DFT results

Compound & Space group & Case & Theory & Remark & Result & measured \\
\hline
zirconium aluminum carbide (Zr2Al4C5) & R-3m & at 600 K & DFT-r2SCAN & metallic, and in good metals electrons carry most of the heat; by r2SCAN, their part is 13 W/(m K) at 300 K; the lattice part leaves out scattering by electrons, so may be too high & κph ∥ a 13 W/(m·K); b-axis lattice thermal conductivity 13 W/(m·K); κL,c 4.5 W/(m·K) & - \\
Ca4P2Te & I-42d & at 300 K & r2SCAN+rVV10 & - & phonon thermal conductivity (κph) 1.9 W/(m·K); κL (isotopically pure) 1.9 W/(m·K); polycrystalline lattice thermal conductivity (100 nm grain size) 1.5 W/(m·K); lattice thermal diffusivity 1.2 mm²/s; volumetric specific heat at constant volume 1.53 MJ/(m³ K); anharmonic phonon linewidth as a percentage of phonon frequency (weighted by heat capacity) 2.0 & - \\
calcium nickel ruthenium oxide (CaNiRuO6) & C2 & at 600 K & r2SCAN+U & - & κph ∥ a 3.3 W/(m·K); b-axis lattice thermal conductivity 2.8 W/(m·K); κL,c 1.6 W/(m·K) & - \\
In2TeSe2 & I41md & at 600 K & r2SCAN+rVV10 & - & κph ∥ a 0.58 W/(m·K); b-axis lattice thermal conductivity 0.58 W/(m·K); κL,c 0.56 W/(m·K) & - \\
molybdenum nitride (MoN) & P63/mmc & at 600 K & DFT-r2SCAN & metallic, and in good metals electrons carry most of the heat; by r2SCAN, their part is 39 W/(m K) at 300 K; the lattice part leaves out scattering by electrons, so may be too high & phonon thermal conductivity (κph) 12 W/(m·K); κL (isotopically pure) 13 W/(m·K); polycrystalline lattice thermal conductivity (100 nm grain size) 9.5 W/(m·K); lattice thermal diffusivity 3.1 mm²/s; volumetric specific heat at constant volume 3.85 MJ/(m³ K); anharmonic phonon linewidth as a percentage of phonon frequency (weighted by heat capacity) 1.9 & - \\
wurtz-stannite Li2CdGeS4 & - & at 300 K & DFT-r2SCAN & - & κph ∥ a 6.3 W/(m·K); b-axis lattice thermal conductivity 3.5 W/(m·K); κL,c 5.1 W/(m·K) & - \\
barium strontium oxide (Ba3Sr4O7) & Immm & at 300 K & DFT-r2SCAN & - & κph ∥ a 2.5 W/(m·K); b-axis lattice thermal conductivity 2.2 W/(m·K); κL,c 2.0 W/(m·K) & - \\
lanthanum zinc arsenide (LaZn3As3) & Pnma & at 300 K & DFT-r2SCAN & - & κph ∥ a 1.2 W/(m·K); b-axis lattice thermal conductivity 2.8 W/(m·K); κL,c 1.6 W/(m·K) & - \\
MnGa2Te3S & P1 & at 600 K & r2SCAN+rVV10 & - & κph ∥ a 2.1 W/(m·K); b-axis lattice thermal conductivity 2.1 W/(m·K); κL,c 2.6 W/(m·K) & - \\
cerium copper hydride (CeCuH4) & Ama2 & at 300 K & DFT-r2SCAN & metallic, and in good metals electrons carry most of the heat; the lattice part leaves out scattering by electrons, so may be too high & phonon thermal conductivity (κph) 11 W/(m·K); κL (isotopically pure) 11 W/(m·K); polycrystalline lattice thermal conductivity (100 nm grain size) 6.7 W/(m·K); lattice thermal diffusivity 5.0 mm²/s; volumetric specific heat at constant volume 2.09 MJ/(m³ K); anharmonic phonon linewidth as a percentage of phonon frequency (weighted by heat capacity) 3.1 & - \\
MgBeTe2 & I-42d & at 600 K & r2SCAN+rVV10 & - & κph ∥ a 6.9 W/(m·K); b-axis lattice thermal conductivity 6.9 W/(m·K); κL,c 6.2 W/(m·K) & - \\
ScAlWO6 & P-31c & at 600 K & DFT-r2SCAN & - & κph ∥ a 3.4 W/(m·K); b-axis lattice thermal conductivity 3.4 W/(m·K); κL,c 3.0 W/(m·K) & - \\
Cu2MgSnSe4 & I-4 & at 300 K & DFT-r2SCAN & - & phonon thermal conductivity (κph) 4.6 W/(m·K); κL (isotopically pure) 4.6 W/(m·K); polycrystalline lattice thermal conductivity (100 nm grain size) 2.0 W/(m·K); lattice thermal diffusivity 2.8 mm²/s; volumetric specific heat at constant volume 1.64 MJ/(m³ K); anharmonic phonon linewidth as a percentage of phonon frequency (weighted by heat capacity) 2.4 & - \\
Mg2In2SeS4 & P-3m1 & at 600 K & r2SCAN+rVV10 & - & phonon thermal conductivity (κph) 3.0 W/(m·K); κL (isotopically pure) 3.0 W/(m·K); polycrystalline lattice thermal conductivity (100 nm grain size) 2.3 W/(m·K); lattice thermal diffusivity 1.7 mm²/s; volumetric specific heat at constant volume 1.77 MJ/(m³ K); anharmonic phonon linewidth as a percentage of phonon frequency (weighted by heat capacity) 5.3 & - \\
BaMo2O4(PO4)2 & P21/c & at 300 K & DFT-r2SCAN & - & phonon thermal conductivity (κph) 2.2 W/(m·K); κL (isotopically pure) 2.3 W/(m·K); polycrystalline lattice thermal conductivity (100 nm grain size) 1.8 W/(m·K); lattice thermal diffusivity 1.1 mm²/s; volumetric specific heat at constant volume 2.07 MJ/(m³ K); anharmonic phonon linewidth as a percentage of phonon frequency (weighted by heat capacity) 1.9 & - \\
silver rhenium oxide (AgReO4) & I41/a & at 300 K & DFT-r2SCAN & - & κph ∥ a 0.87 W/(m·K); b-axis lattice thermal conductivity 0.87 W/(m·K); κL,c 0.86 W/(m·K) & - \\
strontium calcium silicide (SrCaSi) & Pnma & at 300 K & DFT-r2SCAN & - & phonon thermal conductivity (κph) 2.5 W/(m·K); κL (isotopically pure) 2.5 W/(m·K); polycrystalline lattice thermal conductivity (100 nm grain size) 1.8 W/(m·K); lattice thermal diffusivity 1.9 mm²/s; volumetric specific heat at constant volume 1.30 MJ/(m³ K); anharmonic phonon linewidth as a percentage of phonon frequency (weighted by heat capacity) 1.7 & - \\
strontium calcium sulfide (Sr2CaS3) & P-3m1 & at 600 K & r2SCAN+rVV10 & - & phonon thermal conductivity (κph) 3.9 W/(m·K); κL (isotopically pure) 3.9 W/(m·K); polycrystalline lattice thermal conductivity (100 nm grain size) 2.8 W/(m·K); lattice thermal diffusivity 2.5 mm²/s; volumetric specific heat at constant volume 1.58 MJ/(m³ K); anharmonic phonon linewidth as a percentage of phonon frequency (weighted by heat capacity) 2.4 & - \\
KCeSiS4 & P21 & at 300 K & r2SCAN+rVV10 & - & κph ∥ a 0.93 W/(m·K); b-axis lattice thermal conductivity 1.1 W/(m·K); κL,c 0.66 W/(m·K) & - \\
Fe5O8 & C2/m & at 600 K & r2SCAN+U & - & phonon thermal conductivity (κph) 3.4 W/(m·K); κL (isotopically pure) 3.4 W/(m·K); polycrystalline lattice thermal conductivity (100 nm grain size) 2.9 W/(m·K); lattice thermal diffusivity 0.95 mm²/s; volumetric specific heat at constant volume 3.56 MJ/(m³ K); anharmonic phonon linewidth as a percentage of phonon frequency (weighted by heat capacity) 5.6 & - \\
Sr2NF & Fd-3m & at 300 K & DFT-r2SCAN & - & phonon thermal conductivity (κph) 2.1 W/(m·K); κL (isotopically pure) 2.1 W/(m·K); polycrystalline lattice thermal conductivity (100 nm grain size) 1.6 W/(m·K); lattice thermal diffusivity 1.1 mm²/s; volumetric specific heat at constant volume 2.01 MJ/(m³ K); anharmonic phonon linewidth as a percentage of phonon frequency (weighted by heat capacity) 6.3 & - \\
MnCO3 & P2/c & at 300 K & r2SCAN+U & - & phonon thermal conductivity (κph) 4.1 W/(m·K); κL (isotopically pure) 4.1 W/(m·K); polycrystalline lattice thermal conductivity (100 nm grain size) 3.3 W/(m·K); lattice thermal diffusivity 1.7 mm²/s; volumetric specific heat at constant volume 2.46 MJ/(m³ K); anharmonic phonon linewidth as a percentage of phonon frequency (weighted by heat capacity) 3.2 & MnCO3 (R-3c): thermal conductivity = 3.85 W/(m K) (polycrystal, 97% dense, 304 K, measured on a machined disk) \\
MgMnSiO4 olivine & - & at 300 K & r2SCAN+U & - & phonon thermal conductivity (κph) 6.0 W/(m·K); κL (isotopically pure) 6.1 W/(m·K); polycrystalline lattice thermal conductivity (100 nm grain size) 4.4 W/(m·K); lattice thermal diffusivity 2.3 mm²/s; volumetric specific heat at constant volume 2.62 MJ/(m³ K); anharmonic phonon linewidth as a percentage of phonon frequency (weighted by heat capacity) 1.7 & - \\
Cu2AuF8 & P-1 & at 300 K & r2SCAN+rVV10 & - & phonon thermal conductivity (κph) 2.9 W/(m·K); κL (isotopically pure) 2.9 W/(m·K); polycrystalline lattice thermal conductivity (100 nm grain size) 2.3 W/(m·K); lattice thermal diffusivity 1.1 mm²/s; volumetric specific heat at constant volume 2.72 MJ/(m³ K); anharmonic phonon linewidth as a percentage of phonon frequency (weighted by heat capacity) 3.8 & - \\
MnPtTeO6 & P-31c & at 300 K & r2SCAN+U & - & phonon thermal conductivity (κph) 13 W/(m·K); κL (isotopically pure) 13 W/(m·K); polycrystalline lattice thermal conductivity (100 nm grain size) 7.5 W/(m·K); lattice thermal diffusivity 5.1 mm²/s; volumetric specific heat at constant volume 2.57 MJ/(m³ K); anharmonic phonon linewidth as a percentage of phonon frequency (weighted by heat capacity) 0.81 & - \\
Cs2Mn3S4 & Ibam & at 300 K & r2SCAN+rVV10 & - & κph ∥ a 2.3 W/(m·K); b-axis lattice thermal conductivity 2.0 W/(m·K); κL,c 1.5 W/(m·K) & - \\
CaPd(CO3)2 & R-3 & at 600 K & DFT-r2SCAN & - & κph ∥ a 2.8 W/(m·K); b-axis lattice thermal conductivity 2.8 W/(m·K); κL,c 2.4 W/(m·K) & - \\
SrGa2Si2O8 feldspar & - & at 300 K & DFT-r2SCAN & - & phonon thermal conductivity (κph) 1.1 W/(m·K); κL (isotopically pure) 1.1 W/(m·K); polycrystalline lattice thermal conductivity (100 nm grain size) 1.0 W/(m·K); lattice thermal diffusivity 0.54 mm²/s; volumetric specific heat at constant volume 2.02 MJ/(m³ K); anharmonic phonon linewidth as a percentage of phonon frequency (weighted by heat capacity) 4.5 & - \\
Cu2BeSiTe4 & I-42m & at 600 K & r2SCAN+rVV10 & - & κph ∥ a 6.8 W/(m·K); b-axis lattice thermal conductivity 6.8 W/(m·K); κL,c 5.3 W/(m·K) & - \\
BaGa2GeSe6 & P1 & at 600 K & r2SCAN+rVV10 & - & phonon thermal conductivity (κph) 0.48 W/(m·K); κL (isotopically pure) 0.48 W/(m·K); polycrystalline lattice thermal conductivity (100 nm grain size) 0.44 W/(m·K); lattice thermal diffusivity 0.31 mm²/s; volumetric specific heat at constant volume 1.54 MJ/(m³ K); anharmonic phonon linewidth as a percentage of phonon frequency (weighted by heat capacity) 5.9 & - \\
magnesium manganese nitride (Mg2MnN2) & C2/m & at 300 K & DFT-r2SCAN & - & phonon thermal conductivity (κph) 14 W/(m·K); κL (isotopically pure) 14 W/(m·K); polycrystalline lattice thermal conductivity (100 nm grain size) 7.7 W/(m·K); lattice thermal diffusivity 5.2 mm²/s; volumetric specific heat at constant volume 2.67 MJ/(m³ K); anharmonic phonon linewidth as a percentage of phonon frequency (weighted by heat capacity) 1.3 & - \\
potassium sodium zinc oxide (KNaZnO2) & C2/c & at 300 K & DFT-r2SCAN & - & phonon thermal conductivity (κph) 1.6 W/(m·K); κL (isotopically pure) 1.6 W/(m·K); polycrystalline lattice thermal conductivity (100 nm grain size) 1.5 W/(m·K); lattice thermal diffusivity 0.67 mm²/s; volumetric specific heat at constant volume 2.41 MJ/(m³ K); anharmonic phonon linewidth as a percentage of phonon frequency (weighted by heat capacity) 6.2 & - \\